Computed values

When rhombohedral ordered Sc₀.₄In₀.₄Ga₀.₂N (R3m) is calculated with AM05, the computed band-gap energy is 1.67 eV.

When tetragonal SnAlV₄ (I422) is calculated with DFT-HSE06, the heat of formation is 0.13 eV atom⁻¹.

When rhombohedral CoMoW₂ (R-3m) is calculated with EAM (force field), the elastic stiffness coefficient c44 is 52.51 GPa, the polycrystalline Poisson's ratio ν (Hill average) is 0.360, the polycrystalline longitudinal sound velocity is 4.178 km/s, the aggregate shear-wave velocity VS is 1.956 km/s and the Debye temperature from elastic wave velocities is 260.7 K.

We ran DFT-HSE06 on trigonal Al₂Mn₃PdZr₂ (P3m1) (ε_biax = +1.6% in the (10-10) plane, all other strains zero) and found that its computed band-gap energy is 0.00 eV.

We ran HSE06+D3 on NO2 (P-1) (at 4.5 GPa) and found that its volume per atom is 10.8 Å3/atom. Experimentally, NO2 (P21/c) at ambient pressure has a volume of 13.54 Å³/atom (228 K, diffraction).

When tetragonal Ni₂CuPt₁₂ (I4/m) is calculated with DFT-PBEsol, the volume per atom is 14.2 Å3/atom.

We ran DFT-PBEsol on rhombohedral W₂Ba₃O₉ (R-3m) and found that its Hill-averaged shear modulus GH is 61.58 GPa, its Hill Young's modulus EH is 156.2 GPa, its elastic stiffness coefficient c11 is 223.5 GPa, its elastic stiffness coefficient c12 is 75.04 GPa and its elastic stiffness coefficient c13 is 64.14 GPa.

We ran PET-MAD-S 1.6 (machine-learned potential) on Li2WF6 (P312) (remark: doubtful: it relaxed to a cell whose proportions differ from the given one's by over 8%) and found that its volume per atom is 11.1 Å3/atom.

We ran DFT-PBEsol on tetragonal GaAgTe₂ (I-42d) and found that its Hill-averaged shear modulus GH is 18.46 GPa, its Hill Young's modulus EH is 49.32 GPa, its elastic stiffness coefficient c11 is 66.77 GPa, its elastic stiffness coefficient c12 is 42.40 GPa and its elastic stiffness coefficient c13 is 42.37 GPa.

We ran DFT-PBEsol on Hf2CoIn (P4/mmm) and found that its volume per atom is 18.1 Å3/atom.

We ran r2SCAN+rVV10 on Hf4Pd4BiSb3 (Fmm2) (on the lattice of Hf4Ni4BiSb3) and found that its density of states within about 0.4 eV of the Fermi energy is 0.615 states/eV per atom.

When hexagonal MoP (P-6m2) ((11-20) biaxial strain, ε = -2%) is calculated with DFT-r2SCAN, the strain along the (11-20) plane normal is 1.679 %.

We ran WC on cubic Ir₃Cr (Pm-3m) and found that its heat of formation is -0.21 eV atom⁻¹.

We ran DFT-PBEsol on Ta3WO8 (I4/mmm) and found that its heat of formation is -2.18 eV atom⁻¹.

When reidite (ZrSiO₄) (I4₁/a) is calculated with DFT-HSE06, the CBM effective mass is 3.68 m_0.

We ran MACE-MPA-0 (machine-learned potential) on cubic PbHg₃Te₄ (P-43m) and found that its heat of formation is -0.18 eV atom⁻¹.

We ran PET-OMat-S (machine-learned potential) on rhombohedral FeTi₂LaO₆ (R3) and found that its elastic stiffness coefficient c44 is 59.03 GPa, its polycrystalline Poisson's ratio ν (Hill average) is 0.327, its polycrystalline longitudinal sound velocity is 6.736 km/s, its aggregate shear-wave velocity VS is 3.414 km/s and its Debye temperature from elastic wave velocities is 500.8 K.

When orthorhombic NiPdCo₂Fe₄ (Amm2) is calculated with DFT-HSE06, the magnetization M is 2.17 μB/atom.

When tetragonal Y₄La₄Ba (I4/mmm) (lattice parameters set to BaEu₄Y₄ values) is calculated with SevenNet-0 (machine-learned potential), the bulk elastic modulus is 25 GPa.

When tetragonal ZnFeMn₂C (P4/mmm) is calculated with PET-OMat-S (machine-learned potential), the heat of formation is -0.07 eV atom⁻¹.

When rhombohedral ordered Cd₀.₈Zn₀.₂S (R3m) (ε_biax = +2.4% in the (0001) plane, all other strains zero) is calculated with DFT-HSE06, the computed band-gap energy is 2.12 eV.

We ran DFT-PBEsol on trigonal CrNaCs₂I₆ (P-3m1) and found that its volume per atom is 41.5 Å3/atom.

When monoclinic NiAgPt₂Si₄ (Pm) is calculated with LAK (remark: doubtful: it includes the strain energy of another functional's geometry), the heat of formation is -0.18 eV atom⁻¹.

We ran DFT (LDA) on FeBi2F8 (C2/m) and found that its maximum local spin moment is 3.608 Bohr magnetons.

When AgAlS2 (R3m) is calculated with DFT-HSE06, the computed smallest valence-to-conduction band gap at the same k-point is 2.814 eV and the structural energy difference relative to the Ama2 form is -24.30 meV atom⁻¹. As measured, AgAlS2 (chalcopyrite, I-42d) has a band gap of 3.13 eV.

When orthorhombic ordered Rb₀.₅Na₂.₅As (Immm) ((010) biaxial strain, ε = -1%) is calculated with PET-OMat-S (machine-learned potential), the strain energy per atom is 0.652 meV atom⁻¹ and the half-trace of the in-plane stress tensor (compression negative) is -0.322 GPa.

We ran DFT-HSE06 on cubic Al₂Ir (Fm-3m) (-1% axial strain in the [111] direction) and found that its computed band-gap energy is 0.00 eV.

When tetragonal Al₂CoRh₂ (I4/mmm) is calculated with DFT-HSE06 (remark: doubtful: the cell isn't fully relaxed), the density of states within about 0.2 eV of the Fermi energy is 0.111 states/eV per atom, the spin polarization around the Fermi energy is 79.36 % and the maximum local spin moment is 2.424 Bohr magnetons.

When rhombohedral Al₃GaSc₃N₇ (R3m) (-1% axial strain in the [1-100] direction) is calculated with DFT-HSE06, the computed band-gap energy is 2.17 eV.

We ran DFT-PBEsol on monoclinic Al₂Fe₈Si (C2/m) (antiferromagnetic order between adjacent (010) planes) and found that its crystal density is 7.297 g cm⁻³ and its mean nearest-neighbor separation is 2.373 Å.

We ran DFT (LDA) on tetragonal CuPt₆Sb (P4/mmm) (P4/mmm configuration, 67% heteroatomic pairs) (remark: doubtful: it includes the strain energy of another functional's geometry) and found that its relative energy vs. Fm-3m ordering is -12.76 meV atom⁻¹.

We ran r2SCAN-L on monoclinic MnTi₂Se₃S₃ (Cm) and found that its magnetization M is 0.33 μB/atom.